Computed values

With PBEsol, we obtain for Cd5HgS5Se [P31m] an elastic constant C33 of 92.99 GPa, an elastic constant C44 of 14.27 GPa, a Poisson's ratio (Hill average) of 0.372, a longitudinal speed of sound in a polycrystal of 3.861 km/s, a transverse speed of sound in a polycrystal of 1.745 km/s and an elastic Debye temperature of 199.4 K. Calculations on the sodium lanthanum ruthenium oxide NaLaRu2O6 [Imm2] with TPSS yield a calculated band gap of 0.00 eV. Calculations on a sheet of VSnSe3S (-1.6% biaxial strain in its plane) with PBEsol yield a net magnetic moment of 0.09 μB/atom. With r²SCAN, we obtain for ordered Ge0.5Si0.5O2 [Cmmm] (at 6 GPa) a lattice constant a of 6.000 Å, a lattice constant b of 6.060 Å, a lattice constant c of 2.764 Å, a density of 5.443 g/cm³ and a mean distance to the nearest neighbour of 1.791 Å. Calculations on tetragonal hafnium oxide (-2% uniaxial strain along [001]) with PBE (remark: without LO-TO splitting) yield a highest zone-center phonon frequency of 663 cm-1. As measured, unstrained HfO2 (P21/c) has a highest zone-centre phonon of 773 cm⁻¹ (Raman scattering). With PBE, we obtain for Ta2N2PCl [Pc] (-1% biaxial strain in the (010) plane) a volume of 14.3 Å³/atom. With LDA, we obtain for HfSi2O6 [C222] (at 2 GPa) a volume of 16.2 Å³/atom. Calculations on 21R-silicon carbide (+1% biaxial strain in the (11-20) plane) with PBE+D3 yield a hole mass (harmonic mean over directions) of 0.689 m_e, an energy relative to the unstrained cell of 3.591 meV/atom and a mean in-plane stress, positive in tension of 5.349 GPa. In experiments on unstrained SiC (α, P63mc), the hole mass is 1 m_e (weighted average).